Calculated properties

## (101̄0)-oriented AlHg₂KTe₄ surface (P3₁21, No. 152)
DFT (r2SCAN) results
surface energy: 0.2 J/m²

## rock-salt lithium chloride (Fm3̄m, No. 225)
DFT (r2SCAN) results
formation energy: -2.1 eV per atom
lab value: formation enthalpy = -408.6 kJ/mol, or -2.117 eV/atom (298 K)

## WOF6 (Cm)
r2SCAN+U+rVV10 results
magnetic moment: 0.0 μB per atom

## cesium vanadium trioxide (Pbcm, No. 57), temperature: 300
DFT (r2SCAN) results
lattice thermal conductivity along c at 300 K by the Boltzmann equation in r2SCAN: 1.71 W/(m K)

## Al₄Mg₂Ca₃Si₄P₂ (P3̄m1, No. 164)
Meep, on r2SCAN results
wire-grid extinction ratio at 365 nm: 43.0 dB
wire-grid transmittance at 365 nm: 62 %

## (0001)-oriented Tm₃O₄F surface (R3̄m, No. 166)
DFT-PBEsol results
remark: 4f levels left out
ionization energy: 6.5 eV

## γ-LiFeO2 (I41/amd), temperature: 300
Boltzmann equation in r2SCAN+U results
mean width of the phonons, as a share of their frequency, in r2SCAN+U at 300 K: 8.1 %

## IrNb₆Si (Pmna, No. 53)
DFT (r2SCAN) results
formation energy: -0.4 eV per atom

## Li5Cu3Hf2Ti2O12 (C2)
DFT (r2SCAN) results
shear modulus: 48 GPa
Young's modulus: 122 GPa

## Ag₃CuMg₄Sb₄ (Cc, No. 9), temperature: 300
hybrid DFT (HSE06) results
share of the heat-carrying phonons' scattering that is by four-phonon collisions at 300 K by the Boltzmann equation in HSE06: 16.8 %
free path beyond which half of the heat is carried at 300 K by the Boltzmann equation in HSE06: 13.4 nm

## LiGeAsO₅ (C2/m, No. 12), temperature: 300
hybrid DFT (HSE06) results
lattice thermal conductivity in its best direction at 300 K by the Boltzmann equation in HSE06: 4.90 W/(m K)
mean lattice thermal conductivity with one isotope of each element at 300 K by the Boltzmann equation in HSE06: 3.28 W/(m K)
share of the heat-carrying phonons' scattering that is by four-phonon collisions at 300 K by the Boltzmann equation in HSE06: 28.9 %
free path beyond which half of the heat is carried at 300 K by the Boltzmann equation in HSE06: 9.3 nm
lattice thermal conductivity along a at 300 K by the Boltzmann equation in HSE06: 4.90 W/(m K)
lattice thermal conductivity along b at 300 K by the Boltzmann equation in HSE06: 4.09 W/(m K)

## (211̄)-oriented ordered Ga₂Te₁.₇₅Se₁.₂₅ surface (P1, No. 1)
r2SCAN+rVV10 results
surface energy: 0.5 J/m²

## CsTlPb2O3 (P213), temperature: 300
Boltzmann equation in PET-MAD, on a structure that the potential relaxed and DFT didn't results
mean width of the phonons, as a share of their frequency, at 300 K by the Boltzmann equation in a learned potential: 10.28 %

## goethite (iron(III) oxyhydroxide) (Pnma, No. 62)
r2SCAN+rVV10 results
magnetic moment: 0.0 μB per atom

## (331)-oriented WNb₃ surface (Fm3̄m, No. 225)
DFT-PBEsol results
work function: 4.2 eV

## wurtzite aluminium nitride
Boltzmann equation in r2SCAN results
share of the lattice thermal conductivity that is tunnelling between modes at 300 K by the Boltzmann equation in r2SCAN: 0.03 %
ratio of the best direction's lattice thermal conductivity to the worst's at 300 K by the Boltzmann equation in r2SCAN: 1.12
lattice thermal conductivity in its worst direction at 300 K by the Boltzmann equation in r2SCAN: 311.76 W/(m K)
mean width of the phonons, as a share of their frequency, at 300 K by the Boltzmann equation in r2SCAN: 0.19 %
mean lattice thermal conductivity at 300 K by the Boltzmann equation in r2SCAN: 336.91 W/(m K)
mean lattice thermal conductivity in r2SCAN at 300 K in grains of 20 nm: 36.5 W/(m K)
lab value: thermal conductivity = 260 W/(m K) (ceramic, >99.8% purity)

## Rb2TeO3 (P-3)
DD-RSH-CAM with spin-orbit coupling results
calculated band gap: 6.8 eV

## Nb₂TaYO₆ (Amm2, No. 38)
hybrid DFT (HSE06) results
calculated band gap: 1.9 eV

## (101̄4)-oriented AlScMg₁₂Li₂O₁₆ surface (R3̄m, No. 166)
DFT (r2SCAN) results
surface energy: 1.1 J/m²

## (201)-oriented InMg₂AgS₄ surface (Cmmm, No. 65)
DFT (r2SCAN) results
surface energy: 0.4 J/m²

## Rb2YReN4 (Pc)
DFT (r2SCAN) results
formation energy: -0.8 eV per atom

## MgIrO3 (R-3)
DFT (r2SCAN) results
density: 8.28 g/cm³
cohesive energy: 5.08 eV/atom
states at Fermi level: 0.134 per eV per atom

## PbTb5Te5 (C2/m), (010) surface
r2SCAN+rVV10 results
work function: 3.6 eV

## Be₅Sb₂SiTe₄ (P4̄m2, No. 115)
r2SCAN+rVV10 results
shear modulus: 43 GPa
Young's modulus: 105 GPa

## NaLiCa4Sb2O2 (I4/mmm), carriers: both
HSE06 with spin-orbit coupling where it matters, over all directions results
electron effective mass: 0.20 electron masses

## (201)-oriented Sn₂Zn₂As₃P surface (C2, No. 5)
r2SCAN+rVV10 results
surface energy: 0.9 J/m²

## CuLiO₂ (R3̄m, No. 166)
r2SCAN+U results
calculated least direct gap: 1.46 eV

## Li3InP2 (P42/nmc)
hybrid DFT (HSE06) results
formation energy: -0.7 eV per atom

## TiRu2O6 (P21/c)
DFT (r2SCAN) results
largest atomic moment: 0.92 μB
magnetisation: 0.00 T
size of the spin polarisation at Fermi level: 0.00 %
lead of parallel spins over the best other order: -97 meV per magnetic atom

## cerium oxytelluride (I4/mmm, No. 139)
DFT (r2SCAN) results
density: 6.77 g/cm³
energy above competing phases: -124 meV/atom
cohesive energy: 6.39 eV/atom

## Zr₃La₂O₉ (P1̄, No. 2)
hybrid DFT (HSE06) results
calculated band gap: 5.4 eV

## wolframite-type indium orthoniobate
r2SCANh results
remark: without LO-TO splitting
highest zone-center phonon: 824 cm⁻¹
lab value: highest zone-centre phonon = 817 cm⁻¹ (powder, Raman spectroscopy)